Formula, Space group, Case, Functional, Remark, Result, observed
rhombohedral Bi4 S1 Se2, No. 166, -, MS1, -, mean density of states in a window of roughly ±0.4 eV centred on EF 0.148 states/eV per atom, -
LiBaNb2O6, P4/mmm, -, vdW-DF-C09, -, mean density of states in a window of roughly ±0.4 eV centred on EF 0.172 states/eV per atom, -
monoclinic palladium nickel germanide Pd2NiGe4, No. 12, -, DFT-r2SCAN, -, mean density of states in a window of roughly ±0.4 eV centred on EF 0.387 states/eV per atom, -
Sc2S3, Fddd, "V substituting for Sc (site 1 of 2), 1 in 16", DD-r2SCANH, -, calculated largest spacing between adjacent energy levels near the Fermi level 1.977 eV; calculated highest occupied to lowest unoccupied eigenvalue gap 1.977 eV; total magnetization of the cell 2 μ_B; largest atomic spin magnetic moment 1.838 μ_B, undoped Sc2S3 (Fddd): band gap = 2.8 eV
rock-salt lead selenide, -, "Gd incorporated on the Pb sublattice (GdPb), 1/16 substitution", DFT-PBEsol, doubtful, substitution energy E_sub -2.86 eV, -
cubic Sc2RuNi intermetallic, No. 225, "neutral Ni antisite on the Ru site (NiRu), 32-site supercell", rev-vdW-DF2, -, mean density of states in a window of roughly ±0.4 eV centred on EF 0.520 states/eV per atom, -
tetragonal ordered Hg0.5Zn0.5Te, No. 122, "(110)-oriented surface, 11.1 Å thick film", HSE12s, doubtful: it includes the strain energy of another functional's geometry, γ_surf 0.21 J/m^2, -
cubic magnesium chromium telluride MgCr2Te4, No. 227, "neutral Cu interstitial defect (Cu_{i}), 28-site supercell", PBEsol+DMFT, -, largest paramagnetic-state d-shell local moment at long times 3.567 μ_B; maximum short-time (τ = 0) d-shell moment 3.746 μ_B, -
trigonal yttrium bismuth sulfide Y3Bi2S, No. 164, -, DFT-PBEsol, -, wavenumber of the lowest-lying optical phonon at the Brillouin zone centre (negative if imaginary) 71.97 cm-1, -
MnCoZn2, I4/mmm, -, PBEsol+SOC, -, mean density of states in a window of roughly ±0.2 eV centred on EF 0.496 states/eV per atom; largest atomic spin magnetic moment 3.306 μ_B; magnitude of the largest atomic orbital magnetic moment 0.073 μ_B, -
orthorhombic francium copper oxide FrCuO2, No. 63, "(100)-oriented surface, 11.0 Å thick film", r2SCAN+D4, -, ionization potential 3.61 eV, -
tetragonal copper indium telluride (CuInTe2), No. 122, "Pb incorporated on the In sublattice (PbIn), 1/8 substitution", DFT-r2SCAN, -, ⟨d⟩ from the doped site to its 4 NNs 3.012 angstrom; change in cell volume per atom 1.303 %, -
tetragonal Ta2Ru3IrAl2 intermetallic, No. 99, "neutral Ta vacancy (VTa) (8-fold site), 32-site supercell", PBEsol+DMFT, -, largest paramagnetic-state d-shell local moment at long times 0.055 μ_B; maximum short-time (τ = 0) d-shell moment 1.463 μ_B, -
hexagonal manganese iron silicide Mn3Fe2Si3, No. 193, -, PBEsol+DMFT, -, largest paramagnetic-state d-shell local moment at long times 2.343 μ_B; maximum short-time (τ = 0) d-shell moment 2.874 μ_B, -
rhombohedral C2 Mn1 O6, No. 148, "two-dimensional crystal, thickness of 2 layers", DFT (LDA), -, E_vac − E_CBM 6.52 eV, -
monoclinic La4AgAu3 intermetallic, No. 6, -, DFT-r2SCAN, -, calculated band-gap energy 0.00 eV, -
chalcostibite copper antimony disulfide, -, "vanadium incorporated on the Sb sublattice, 1/8 substitution", DFT-HSE06, doubtful, calculated largest spacing between adjacent energy levels near the Fermi level 1.139 eV, undoped CuSbS2 (Pnma): band gap = 1.5 eV (approximate)
hexagonal indium gallium sulfide InGaS3, No. 169, "vanadium incorporated on the Ga sublattice, 1/6 substitution", DD-RSH-CAM, -, calculated largest spacing between adjacent energy levels near the Fermi level 3.529 eV; calculated highest occupied to lowest unoccupied eigenvalue gap 3.529 eV; total magnetization of the cell 2 μ_B; largest atomic spin magnetic moment 1.823 μ_B, undoped InGaS3 (P61): band gap = 2.73 eV (imaging spectroscopic ellipsometry)
tetragonal Fe2NiGa intermetallic, No. 139, -, DFT-HSE06, doubtful: it includes the strain energy of another functional's geometry, enthalpy of formation -0.16 eV per atom, -
hexagonal WAl5 intermetallic, No. 182, "Zn incorporated on the Al sublattice (ZnAl) (site 1 of 3), 1/40 substitution", DFT-r2SCAN, -, unit-cell edge length a 4.868 angstrom; c 8.832 angstrom; ⟨d⟩ from the doped site to its 12 NNs 2.773 angstrom; change in cell volume per atom -0.043 %, -
orthorhombic zirconium aluminum nitride Zr4AlN2, No. 63, "neutral O interstitial defect (O_{i}), supercell size: 28 atoms, reference: pure elements", r2SCAN+D3(BJ)-ATM, -, formation enthalpy -4.00 eV, -
antiperovskite La3InN, Pm-3m, "neutral La vacancy, 40-atom cell, from the pure elements", DFT-PBEsol, doubtful, formation enthalpy 2.39 eV, -
tetragonal barium gold oxide BaAu2O2, No. 141, "neutral H interstitial defect (H_{i}), supercell size: 30 atoms, reference: pure elements", DFT-HSE06, -, formation enthalpy 0.60 eV, -
monoclinic zirconium tungsten molybdenum sulfide ZrW2MoS8, No. 8, "neutral Li interstitial defect (Li_{i}), supercell size: 24 atoms, reference: pure elements", r2SCAN+D3(BJ), "doubtful: the cells may differ in a second way, such as a distortion that only some of them made, so their differences needn't come from the stated change", formation enthalpy -2.43 eV, -